First-principles data

Formula & Case & Method & Cell volume per atom [Å³/atom] & measured \\
\hline
rock salt ZrN & - & PBE & 12.3 & volume = 11.99 Å³/atom (diffraction) \\
cubic ReO3 & under 10 GPa pressure & PBEsol & 12.9 & ReO3 (Pm-3m) at ambient pressure: volume = 13.02 Å³/atom (diffraction) \\